First-principles data

Calculations on PdSnTe4 [C2/m] (cell parameters taken from PdSnSe4) with vdW-DF2 yield an average DOS within approximately ±0.2 eV of the Fermi level of 0.510 states/eV per atom.

With LDA, we obtain for CoPtCu10 [C2/m] a magnetic moment of 0.10 Bohr magnetons per atom.

With PBEsol+SOC, we obtain for rhombohedral LaFeO3 a magnetic moment of 0.73 Bohr magnetons per atom. In the lab, LaFeO3 (orthorhombic perovskite, Pnma) shows a saturation moment per atom of 0.0088 μB (single crystal, in a saturating field, weak ferromagnetic moment of canted antiferromagnet).

Calculations on BaAuO2 [P63/mmc] (+1.12% shear, axes [0001] and [11-20]) with HSE06 (remark: doubtful: the run may have ended in a false, metastable or unconverged electronic or spin state) yield a frequency of the lowest Γ-point optical mode (negative values denote imaginary frequencies) of -529.8 cm-1.

Calculations on Re [Pm-3n] with TM yield an average DOS within approximately ±0.2 eV of the Fermi level of 1.032 states/eV per atom.

Calculations on NiCuZnAl [F-43m] with PBEsol yield a single-crystal elastic constant C44 of 113.0 GPa and a polycrystalline Poisson's ratio ν (Hill average) of 0.348.

Calculations on AcScTeO6 [P312] (-2% uniaxial strain along [0001]) with PBEsol yield a frequency of the lowest Γ-point optical mode (negative values denote imaginary frequencies) of 81.16 cm-1.

With r²SCAN+SOC, we obtain for V3Mo3Al2C4 [P-3m1] a calculated E_g of 0.00 eV.

With TPSSh, we obtain for Ba2CN2Cl2 [C2/m] a calculated E_g of 5.09 eV.

With r2SCAN, we obtain for PbCdSn2Te4 [P2/m] (-0.8% uniaxial strain along [001]) a strain energy E_s of 0.310 meV per atom and a uniaxial tensile stress (negative in compression) of -0.388 GPa.

With GFN1-xTB (tight binding), we obtain for wurtzite BeTe (biaxially strained by +0.75% in the (11-20) plane) a strain energy E_s of 1.494 meV per atom and an average of the two in-plane principal stresses (tension taken as positive) of 1.473 GPa.

With SCAN, we obtain for Sc2HfAu2 [P-3m1] a calculated E_g of 0.00 eV.

With r2SCAN, we obtain for FeAl [Imma] (+1% biaxial strain in the (001) plane) an average DOS within approximately ±0.2 eV of the Fermi level of 0.541 states/eV per atom, a mean carrier speed at the Fermi energy of 4.045 10⁵ m/s, a spin polarisation of the electronic states near the Fermi level of -52.24 %, a largest local spin magnetic moment μ_spin of 2.451 μB, a strain energy E_s of 2.247 meV per atom and an average of the two in-plane principal stresses (tension taken as positive) of 2.793 GPa. In the lab, unstrained FeAl (Pm-3m) shows an ordered moment of 0 μB (for Fe).

With GAM, we obtain for CsK3S2 [P-4m2] an electron band mass of 0.36 mₑ.

With r2SCAN, we obtain for Na3Ag2AuF6 [C2/m] (biaxially strained by +1.6% in the (001) plane) a frequency of the lowest Γ-point optical mode (negative values denote imaginary frequencies) of 34.17 cm-1, an average ε_∞ of 3.137 and a long-wavelength refractive index n_∞ averaged over polarisation directions of 1.771.

With MACE-MPA-0 (machine-learned potential), we obtain for GaGeBi [R-3m] a single-crystal elastic constant C44 of 11.63 GPa, a polycrystalline Poisson's ratio ν (Hill average) of 0.360, a longitudinal wave velocity of the polycrystalline aggregate of 2.979 km s⁻¹, a polycrystalline transverse sound velocity of 1.394 km s⁻¹ and a θ_D^el of 150.8 K.